GeO8Si3 (space group C2), biaxial ε_∥ = +2%, (001) plane | GGA-PBEsol | a 7.222 Å | lattice constant b 7.214 Å | lattice constant c 6.983 Å | ρ 2.601 g/cm³ | mean nearest-neighbour distance 1.644 Å | shortest O–X distance (X in the first shell) 1.629 Å
HfO3Sr (space group P4/mbm) | HSE06@PBE | calculated minimum vertical band gap 5.705 eV; vs experiment: HfO3Sr (Pnma): band gap 6.1 eV (film, spectroscopic ellipsometry)
FHfN (space group F-43m) | PET-MAD-S 1.6 (machine-learned potential) | compression modulus 228 GPa
AlC2Ta3 MAX phase, uniaxial strain ∥ [0001]: -1.5% | DFT-LDA | average DOS within approximately ±0.4 eV of the Fermi level 0.213 states/eV per atom | strain energy per atom 3.305 meV/atom | uniaxial normal stress (compression negative) -5.117 GPa
O2Ti (space group P4_2/nmc), pressurized to 8 GPa | GGA-PBEsol | cell volume per atom 9.2 A^3/atom; vs experiment: O2Ti (P42/mnm) at ambient pressure: volume 10.41 Å³/atom (diffraction)
N3Nb2Ta (space group P-6m2), biaxial ε_∥ = +3%, (0001) plane | revTPSS | average DOS within approximately ±0.2 eV of the Fermi level 0.112 states/eV per atom | strain energy per atom 43.52 meV/atom | mean in-plane normal stress in the tension-positive convention 20.24 GPa
NbO5Ta (space group Pmm2), strained +2.4% in shear between [100] and [010] | GGA-PBEsol | mean nearest-neighbour distance 1.885 Å | shortest Nb–X distance (X in the first shell) 1.800 Å | first-shell Nb bond distance (max.) 2.196 Å
Bi4S3Te3 (space group P2/m) | PBE+D3(BJ) | a 7.132 Å | lattice constant b 4.190 Å | lattice constant c 10.07 Å | ρ 7.367 g/cm³ | mean nearest-neighbour distance 2.859 Å | β (conventional cell) 100.1 °
low quartz (O2Si), biaxial ε_∥ = -1.2%, (0001) plane | PET-OMAD-S+D3(BJ) (machine-learned potential) | cell volume per atom 12.1 A^3/atom; vs experiment: unstrained O2Si (P3221): volume 13.03 Å³/atom (diffraction)
B19 IrMo | GGA-PBEsol | cell volume per atom 14.5 A^3/atom; vs experiment: volume 14.64 Å³/atom (diffraction)
FeS8Ti4 (space group C2/m) | GFN1-xTB (tight binding) (remark: doubtful: it relaxed to a cell whose proportions differ from the given one's by over 8%) | average DOS within approximately ±0.4 eV of the Fermi level 1.879 states/eV per atom
AgNbO3 (space group Cmcm), +1% uniaxial strain along [001], other dimensions held | HSE06@PBE | calculated band gap 2.91 eV; vs experiment: AgNbO3 (Pbcm): optical gap 2.8 eV (roughly, at an unstated temperature, by optical absorption, on a polycrystal)
AsGa3P2 (space group Imm2) | r²SCANh | calculated minimum vertical band gap 2.099 eV
Be (space group P4_2/mnm) | AM05 | average DOS within approximately ±0.2 eV of the Fermi level 0.079 states/eV per atom
Li4MnTe3O12 (space group P2) | r²SCAN | net magnetization 0.15 μB/atom
wurtzite AlP (space group P6_3mc) | rSCAN | E − E_ZB 5.39 meV/atom
Ge2O6SnTi (space group P4/mmm) | MS2 (remark: doubtful: it includes the strain energy of another functional's geometry) | heat of formation -1.64 eV/atom
C2TaV (space group P-6m2) | PET-OMat-S (machine-learned potential) | cell volume per atom 10.1 A^3/atom
AgCuSe3Sn (space group Cm), uniaxial strain ∥ [100]: +1.5% | MACE-MPA-0 (machine-learned potential) | strain energy per atom 0.900 meV/atom | uniaxial normal stress (compression negative) 0.737 GPa
GeN8Sn5 (space group Pm) | PET-OMAD-S+D3(BJ) (machine-learned potential) | lowest zone-centre optic mode frequency (negative when imaginary) -148.2 1/cm
Al2SeTe (space group R3m) | rev-vdW-DF2 (remark: without LO-TO splitting) | highest phonon wavenumber at q = 0 (without LO–TO splitting) 438 1/cm
CdSe2Zn (space group P3m1) | GLLB-SC | calculated band gap 1.61 eV; vs experiment: CdSe2Zn (alloy, F-43m): band gap 2.1 eV (experimental value quoted from Adachi's 2009 compilation)
MoNSiW (space group R3m), pressurized to 1.5 GPa | SCAN | average DOS within approximately ±0.2 eV of the Fermi level 0.522 states/eV per atom | average Fermi velocity 4.006 10⁵ m/s
Cr2PbGeI2, sheet, +1% biaxial strain in its plane | GGA-PBEsol (remark: doubtful) | average DOS within approximately ±0.2 eV of the Fermi level 0.418 states/eV per atom | near-E_F spin polarization 65.77 %